Compound  Space group  System  Functional  Remark  Result  experiment
beta-trigermanium tetranitride  -  -  PET-OMat-S (machine-learned potential)  -  V/N 13 Å^3/atom  -
monoclinic YLiO₂  -  +2.4% biaxial strain in the (001) plane, other dimensions held  HSE06@PBE  -  calculated bandgap 5.5 eV  -
L12 PdCu3  Pm-3m  -  EAM (force field)  -  lowest zone-center optical phonon frequency (negative if imaginary) 140.0 cm^-1  -
NbTiBa₂O₆  P4/mmm  +2% uniaxial strain along [100], other dimensions held  DFT (PBE)  -  electronic density of states at the Fermi level N(EF) 0.224 states/eV per atom; strain energy per atom 4.448 meV per atom; stress along the uniaxial loading direction (positive for tension) 5.376 GPa  -
breithauptite (nickel monoantimonide)  -  -  DFT (PBE)  -  mean density of states in a window of roughly ±0.2 eV centred on EF 0.610 states/eV per atom; average Fermi velocity 5.783 10⁵ m/s  -
AlRu₂Ta  P4/mmm  +1.5% uniaxial strain along [100]  DFT (PBE)  -  cell parameter along the c axis 6.072 Å; crystal density 11.42 g/cc; mean nearest-neighbor separation 2.678 Å; minimum first-shell distance around Ru 2.670 Å; maximum first-shell Ru–neighbour separation r_max 3.164 Å; mean ε_trans -0.378 %  -
La2Y2N3F3  Pm  -0.8% uniaxial strain along [001]  SevenNet-0 (machine-learned potential)  -  V/N 17 Å^3/atom  -
Mg2Cd2SeTe3  Amm2  +2% uniaxial strain along [001]  DFT (PBE)  -  calculated bandgap 1.1 eV  -
Sn₆Cu₅Au  C2/m  +1.5% uniaxial strain along [100]  DFT (PBEsol)  -  a-axis length 21.93 Å; b 4.113 Å; cell parameter along the c axis 5.090 Å; crystal density 8.875 g/cc; mean nearest-neighbor separation 2.613 Å; minimum first-shell distance around Au 2.545 Å  -
ZrBaSb₆  C2/m  -1.2% biaxial strain in the (001) plane  DFT (PBE)  -  mean density of states in a window of roughly ±0.2 eV centred on EF 0.324 states/eV per atom; strain energy per atom 1.464 meV per atom; average in-plane stress (σxx + σyy)/2 (tensile > 0) -0.550 GPa  -
Ga₂TaSc  Pmn2₁  -  DFT (PBE)  doubtful: it includes the strain energy of another functional's geometry  formation energy -0.4 eV/atom  -
CsCu2I3  Cmcm  -  DFT (PBE)  -  harmonic average of the effective mass of holes over crystal directions 1.599 m0  -
Pb₄SeTe₃  R3m  -  DFT (PBEsol)  -  crystal density 6.435 g/cc; mean nearest-neighbor separation 2.980 Å; a-axis length 4.365 Å; cell parameter along the c axis 60.56 Å; average distance from the Pb site to its 4 nearest neighbors 3.100 Å  -
MoWSe₂Te₂  P3m1  +2% biaxial strain in the (0001) plane  rev-vdW-DF2  -  a-axis length 3.487 Å; cell parameter along the c axis 13.46 Å; crystal density 8.120 g/cc; mean nearest-neighbor separation 2.627 Å; minimum first-shell distance around Se 2.572 Å; maximum first-shell Se–neighbour separation r_max 2.577 Å  -
LiHTaNbO₆  R3  -  DFT (PBE)  -  V/N 10 Å^3/atom  -
C14 Laves phase Cr₂Ti  -  -  DFT (PBEsol)  -  mean density of states in a window of roughly ±0.4 eV centred on EF 0.753 states/eV per atom  -
cesium monoxide  R-3m  -  PBE+D3  doubtful: it relaxed to a cell whose proportions differ from the given one's by over 8%  V/N 33 Å^3/atom  volume 33.10 Å³/atom (diffraction)
AlMn₂Sb  P2₁  +0.8% biaxial strain in the (100) plane  PET-OMat-S (machine-learned potential)  -  V/N 16 Å^3/atom  -
GaAlSb2  Pm  +1.6% uniaxial strain along [010], other dimensions held  DFT (PBEsol)  -  strain energy per atom 2.104 meV per atom; stress along the uniaxial loading direction (positive for tension) 1.506 GPa  -
hexagonal Na3Bi  P63/mmc  -  DFT-LDA  doubtful  isotropic shear modulus μ (Hill approximation) 11.98 GPa; E_VRH 30.16 GPa; elastic stiffness coefficient c11 41.82 GPa; elastic stiffness coefficient c12 17.55 GPa; elastic stiffness coefficient c13 4.80 GPa; elastic stiffness coefficient c33 50.08 GPa  -
Ge₄Se₃Te  Pm  -2.4% biaxial strain in the (001) plane  r2SCAN+rVV10  -  strain energy per atom 9.011 meV per atom; average in-plane stress (σxx + σyy)/2 (tensile > 0) -2.461 GPa  -
Mo₆Ta  Fmmm  +1% uniaxial strain along [010]  DFT (PBE)  -  mean density of states in a window of roughly ±0.2 eV centred on EF 0.540 states/eV per atom; stress along the uniaxial loading direction (positive for tension) 2.796 GPa  -
bcc iridium  -  -  MEAM (force field)  doubtful: the cell is unstable against strain in DFT  isotropic shear modulus μ (Hill approximation) 140.8 GPa; E_VRH 358.0 GPa  Ir (Fm-3m): shear modulus 209.6 GPa (polycrystal, 293 K); Ir (fcc, Fm-3m): Young's modulus 528 GPa
Zr₂PbBaO₆  Amm2  -  DFT (PBEsol)  -  formation energy -3.0 eV/atom  -
Mn₄PbBa₃O₁₂  P-3m1  -  HSE06 hybrid DFT  not the ground state  largest on-site spin moment 3.033 μ_B  -
wurtzite GaN  P63mc  -1.2% uniaxial strain along [1-100]  Stillinger-Weber (force field)  -  lowest zone-center optical phonon frequency (negative if imaginary) 171.3 cm^-1  -
A15 triniobium aluminide  Pm-3n  -1% biaxial strain in the (001) plane  DFT (PBEsol)  -  V/N 17 Å^3/atom  -
TaNbAsP  Imm2  -3.6% biaxial strain in the (010) plane  SevenNet-0 (machine-learned potential)  -  strain energy per atom 24.18 meV per atom; average in-plane stress (σxx + σyy)/2 (tensile > 0) -6.626 GPa  -
HfZrTi2O8  Pmm2  at 7.5 GPa  DFT (PBEsol)  -  V/N 10 Å^3/atom  -
In₂CrO₄  Fd-3m  -  DFT-LDA  not the ground state  net magnetization 0.0 μ_B/atom  -
AuCoSi₂  Pmn2₁  -3.6% uniaxial strain along [100]  DFT (PBE)  -  a-axis length 3.384 Å; b 5.581 Å; cell parameter along the c axis 6.013 Å; crystal density 9.125 g/cc; mean nearest-neighbor separation 2.352 Å; minimum first-shell distance around Si 2.305 Å  -
Hg3SSeTe  Imm2  -  DFT (PBE)  -  V/N 25 Å^3/atom  -